Calculated properties

scheelite-type ZrSiO₄
functional: r²SCAN
remark: without LO-TO splitting
maximum zone-center phonon frequency (no LO-TO splitting): 890 cm⁻¹
experiment: highest zone-centre phonon 887 cm⁻¹ (298 K, Raman)

hexagonal Ni₂In (space group P6₃/mmc, no. 194)
functional: r²SCAN
remark: has imaginary modes; without LO-TO splitting
maximum zone-center phonon frequency (no LO-TO splitting): 252 cm⁻¹

Ba₂MgB₆O₁₂ (space group R3̄, no. 148)
functional: r²SCAN
remark: without LO-TO splitting
maximum zone-center phonon frequency (no LO-TO splitting): 1548 cm⁻¹

YNbRh2Sb2 (space group Pmn21)
functional: r²SCAN
remark: without LO-TO splitting
maximum zone-center phonon frequency (no LO-TO splitting): 249 cm⁻¹